Calculated properties

K2V8O17 in C2/m was studied in PBE+U, where its volume equals 13.3 Å³ per atom.
Within MACE-MPA-0 (machine-learned potential), Sn4As in I4/mmm, No. 139 is found to have a volume of 25.8 Å³ per atom.
TaVN2 in P-6, No. 174 (pressure: 4.5 GPa) was studied in PET-OMAD-S (machine-learned potential), where its volume equals 10.1 Å³ per atom.
MgSnN2 in R3m, No. 160 was studied in DFT-PBEsol, where its volume equals 14.1 Å³ per atom.
PbCd6S7 in R3m was studied in DFT-r2SCAN, where its volume equals 26.7 Å³ per atom.
Zr2TiPtSi4 in Pm, No. 6 (+1% equibiaxial strain in (001)) was studied in DFT-r2SCAN, where its volume equals 17.0 Å³ per atom.
GaSc2BN4 in P3m1, No. 156 was studied in PET-OMAD-S (machine-learned potential), where its volume equals 11.4 Å³ per atom.
Within SevenNet-l3i5 (machine-learned potential), Hf3Mo2CrN6 in P3m1, No. 156 (ε_[11-20] = -2%, uniaxial) (remark: not the ground state) is found to have a volume of 10.7 Å³ per atom.
GeSnSSe in R3m, No. 160 (+1% equibiaxial strain in (0001)) was studied in PET-OMat-S (machine-learned potential), where its volume equals 24.8 Å³ per atom.
Mn2SiO4 in Fd-3m, No. 227 was studied in DFT-PBEsol (remark: not the ground state), where its volume equals 10.4 Å³ per atom. Experiment gives Mn2SiO4 (Pnma) a volume of 11.62 Å³/atom (diffraction).
Within DFT-PBE, InAlO3 in P6_3/mmc, No. 194 (+2% equibiaxial strain in (10-10)) is found to have a volume of 11.5 Å³ per atom.
Within MACE-MPA-0 (machine-learned potential), CoRhAl in P3m1, No. 156 is found to have a volume of 13.1 Å³ per atom.
TaNbCN in R3m, No. 160 was studied in DFT-r2SCAN, where its volume equals 11.0 Å³ per atom.
Sn3Ge in C2/c (-1.2% biaxial strain in the (001) plane) was studied in MACE-MPA-0 (machine-learned potential), where its volume equals 25.9 Å³ per atom.
Within DFT-PBEsol, MoCSi in I4mm (+1% biaxial strain in the (001) plane) is found to have a volume of 11.6 Å³ per atom.
LiPt in P-6m2, No. 187 was studied in DFT-PBEsol, where its volume equals 13.4 Å³ per atom. When it is measured, the volume is 13.62 Å³/atom (diffraction).